Simulation summary

Ga2InB3Sb6 [R3, no. 146], under an applied pressure of 3 GPa; rev-vdW-DF2; ρ_calc 6.283 g/cc; nearest-neighbor distance averaged over all atoms 2.194 Å; average distance from the Sb site to the atoms in its nearest-neighbour shell 2.264 Å
GaAl2 [Cmcm, no. 63]; DFT-r2SCAN; ρ_calc 4.219 g/cc; nearest-neighbor distance averaged over all atoms 2.801 Å; length of lattice vector a 3.891 Å; lattice constant b 12.42 Å; unit-cell parameter c 4.030 Å; mean distance d_avg of the 12 nearest atoms from the Ga site 2.851 Å
W4Nb [I4/mmm]; DFT-PBE; ρ_calc 16.69 g/cc; nearest-neighbor distance averaged over all atoms 2.761 Å; length of lattice vector a 3.201 Å; unit-cell parameter c 16.08 Å; mean distance d_avg of the 14 nearest atoms from the Nb site 2.975 Å
rock-salt silver monofluoride, under biaxial strain of +0.75% in the (001) plane; DFT-PBE; ρ_calc 6.642 g/cc; nearest-neighbor distance averaged over all atoms 2.481 Å; shortest bond length from Ag to its first coordination sphere 2.481 Å; first-shell Ag bond distance (max.) 2.528 Å; strain perpendicular to the (001) plane -1.156 %; vs lab value: unstrained AgF (Fm-3m): density 7.076 g/cm³ (293 K)
MoWS4 [P-6m2]; rVV10; ρ_calc 6.081 g/cc; nearest-neighbor distance averaged over all atoms 2.438 Å; length of lattice vector a 3.214 Å; unit-cell parameter c 12.45 Å; mean distance d_avg of the 3 nearest atoms from the S site 2.438 Å
LiTi2Se4 [Fd-3m]; DFT-PBEsol; ρ_calc 4.766 g/cc; nearest-neighbor distance averaged over all atoms 2.448 Å; length of lattice vector a 10.53 Å; mean distance d_avg of the 4 nearest atoms from the Se site 2.523 Å
CrVO3 [R3c, no. 161]; DFT-PBE; ρ_calc 5.065 g/cc; nearest-neighbor distance averaged over all atoms 1.988 Å; length of lattice vector a 5.038 Å; unit-cell parameter c 13.51 Å; mean distance d_avg of the 6 nearest atoms from the V site 2.011 Å
YAl3N4 [Pm-3m, no. 221]; DFT-PBEsol; ρ_calc 4.552 g/cc; nearest-neighbor distance averaged over all atoms 2.176 Å; length of lattice vector a 4.351 Å; mean distance d_avg of the 6 nearest atoms from the Al site 2.176 Å
GeO2 (germanium oxide) [C2/c, no. 15]; DFT-PBEsol; ρ_calc 3.687 g/cc; nearest-neighbor distance averaged over all atoms 1.737 Å; length of lattice vector a 9.183 Å; lattice constant b 4.965 Å; unit-cell parameter c 9.051 Å; conventional unit cell angle β 114.0 deg; vs lab value: GeO2 (phase not stated): density 4.25 g/cm³
ordered SnSr0.5Ca0.5Ti2O6 [I4/mmm, no. 139]; DFT (LDA); ρ_calc 5.435 g/cc; nearest-neighbor distance averaged over all atoms 2.060 Å; length of lattice vector a 5.452 Å; unit-cell parameter c 15.39 Å; mean distance d_avg of the 12 nearest atoms from the Sn site 2.761 Å
Sc2CO [P-6m2, no. 187]; DFT-PBE; ρ_calc 3.447 g/cc; nearest-neighbor distance averaged over all atoms 2.201 Å; length of lattice vector a 3.812 Å; unit-cell parameter c 4.513 Å; mean distance d_avg of the 5 nearest atoms from the Sc site 2.223 Å
AlBNP [P3m1]; DFT-PBEsol; ρ_calc 3.006 g/cc; nearest-neighbor distance averaged over all atoms 1.766 Å; length of lattice vector a 3.155 Å; unit-cell parameter c 5.305 Å; mean distance d_avg of the 3 nearest atoms from the Al site 1.905 Å
SrPbTiSnO6 [Pmm2, no. 25]; DFT (LDA); ρ_calc 7.402 g/cc; nearest-neighbor distance averaged over all atoms 2.046 Å; length of lattice vector a 5.557 Å; lattice constant b 5.566 Å; unit-cell parameter c 4.043 Å; mean distance d_avg of the 12 nearest atoms from the Pb site 2.836 Å
CoPd [R-3m, no. 166]; DFT-PBE; ρ_calc 10.27 g/cc; nearest-neighbor distance averaged over all atoms 2.649 Å; length of lattice vector a 2.679 Å; unit-cell parameter c 12.90 Å; mean distance d_avg of the 12 nearest atoms from the Pd site 2.664 Å
CaSc2HfO6 [R32, no. 155]; DFT-PBE; ρ_calc 5.343 g/cc; nearest-neighbor distance averaged over all atoms 2.038 Å; length of lattice vector a 5.614 Å; unit-cell parameter c 13.82 Å; mean distance d_avg of the 6 nearest atoms from the Sc site 2.109 Å
Ta2NbWS8 [P2/m, no. 10]; DFT-PBE; ρ_calc 6.384 g/cc; nearest-neighbor distance averaged over all atoms 2.422 Å; length of lattice vector a 6.189 Å; lattice constant b 3.310 Å; unit-cell parameter c 11.37 Å; conventional unit cell angle β 90.10 deg
SnMoS4 [P-6m2, no. 187]; r2SCAN+D3(BJ); ρ_calc 4.737 g/cc; nearest-neighbor distance averaged over all atoms 2.496 Å; length of lattice vector a 3.375 Å; unit-cell parameter c 12.19 Å; mean distance d_avg of the 6 nearest atoms from the Sn site 2.538 Å
SnSSe [R3m, no. 160]; PBE+D3(BJ); ρ_calc 5.647 g/cc; nearest-neighbor distance averaged over all atoms 2.706 Å; length of lattice vector a 3.721 Å; unit-cell parameter c 16.91 Å; mean distance d_avg of the 6 nearest atoms from the Sn site 2.722 Å
KLaBiTaO6 [P4mm, no. 99]; DFT-PBE (remark: doubtful); ρ_calc 6.646 g/cc; unit-cell parameter c 10.20 Å
LaLuO3 (lanthanum lutetium oxide) [P3m1, no. 156]; DFT-PBE; ρ_calc 8.209 g/cc; length of lattice vector a 3.754 Å; unit-cell parameter c 5.999 Å; mean distance d_avg of the 4 nearest atoms from the Lu site 2.172 Å
SnCdZn2O4 [Pm, no. 6]; DFT-PBEsol; ρ_calc 6.546 g/cc; nearest-neighbor distance averaged over all atoms 2.034 Å; length of lattice vector a 5.357 Å; lattice constant b 3.260 Å; unit-cell parameter c 6.187 Å; conventional unit cell angle β 91.17 deg
D022 tantalum trialuminide [I4/mmm, no. 139]; DFT-PBEsol; ρ_calc 6.971 g/cc; nearest-neighbor distance averaged over all atoms 2.709 Å; length of lattice vector a 3.831 Å; unit-cell parameter c 8.502 Å; mean distance d_avg of the 12 nearest atoms from the Al site 2.810 Å; vs lab value: density 6.92 g/cm³ (X-ray density), a = 3.84, c = 8.56 Å (DO22)
B32 lithium aluminide; DFT-PBEsol; ρ_calc 1.768 g/cc; nearest-neighbor distance averaged over all atoms 2.745 Å; length of lattice vector a 6.340 Å; mean distance d_avg of the 8 nearest atoms from the Al site 2.745 Å; vs lab value: density 1.725 g/cm³ (δ, cubic), a = 6.36 Å
Li2BiNbO6 [Amm2, no. 38]; DFT-PBE; ρ_calc 4.447 g/cc; nearest-neighbor distance averaged over all atoms 1.942 Å; length of lattice vector a 5.890 Å; lattice constant b 6.777 Å; unit-cell parameter c 7.705 Å; mean distance d_avg of the 5 nearest atoms from the Bi site 2.102 Å
ordered GaSb0.75P0.25 [P-43m, no. 215]; DFT-PBE; ρ_calc 5.123 g/cc; nearest-neighbor distance averaged over all atoms 2.537 Å; length of lattice vector a 6.026 Å; mean distance d_avg of the 4 nearest atoms from the Sb site 2.662 Å
HgZrNSb [P3m1]; DFT-PBE; ρ_calc 6.570 g/cc; nearest-neighbor distance averaged over all atoms 2.310 Å; length of lattice vector a 4.619 Å; unit-cell parameter c 5.849 Å; average distance from the Zr site to the atoms in its nearest-neighbour shell 1.875 Å
AuPdAl4 [Cccm, no. 66]; DFT-PBEsol; ρ_calc 6.913 g/cc; nearest-neighbor distance averaged over all atoms 2.635 Å; length of lattice vector a 5.217 Å; lattice constant b 8.724 Å; unit-cell parameter c 8.683 Å; mean distance d_avg of the 10 nearest atoms from the Pd site 2.641 Å
LiAuBr2 [R-3m, no. 166]; DFT-r2SCAN; ρ_calc 6.664 g/cc; nearest-neighbor distance averaged over all atoms 2.805 Å; length of lattice vector a 4.032 Å; unit-cell parameter c 19.32 Å; mean distance d_avg of the 6 nearest atoms from the Li site 2.779 Å
Zn3As2 (trizinc diarsenide) [P4_2/nmc, no. 137]; DFT-PBEsol; ρ_calc 5.771 g/cc; nearest-neighbor distance averaged over all atoms 2.440 Å; length of lattice vector a 8.279 Å; unit-cell parameter c 11.62 Å; average distance from the As site to the atoms in its nearest-neighbour shell 2.492 Å; vs lab value: density 5.578 g/cm³ (D5_9, tetragonal), a = 8.32, c = 11.76 Å (Zn3P2 type)
Cu6InSn [P4/mmm, no. 123]; DFT-PBE; ρ_calc 8.783 g/cc; nearest-neighbor distance averaged over all atoms 2.728 Å; length of lattice vector a 3.902 Å; unit-cell parameter c 7.635 Å; mean distance d_avg of the 12 nearest atoms from the Cu site 2.739 Å
Ga3P2As [I-4m2, no. 119]; DFT-PBEsol; ρ_calc 4.581 g/cc; nearest-neighbor distance averaged over all atoms 2.376 Å; length of lattice vector a 3.899 Å; unit-cell parameter c 16.50 Å; mean distance d_avg of the 4 nearest atoms from the Ga site 2.386 Å
NaInW2O8 (sodium indium double tungstate) [I-4, no. 82]; DFT-r2SCAN; ρ_calc 7.331 g/cc; nearest-neighbor distance averaged over all atoms 1.895 Å; length of lattice vector a 5.107 Å; unit-cell parameter c 11.00 Å; mean distance d_avg of the 8 nearest atoms from the In site 2.306 Å; vs lab value: NaInW2O8 (P2/c): density 7.14 g/cm³ (X-ray density, X-ray diffraction)